Computed values

1. ZrSe2 (P4_2/nmc): PBE computed smallest direct gap 0.535 eV; vs experiment: ZrSe2 (P-3m1): smallest direct gap = 1.61 eV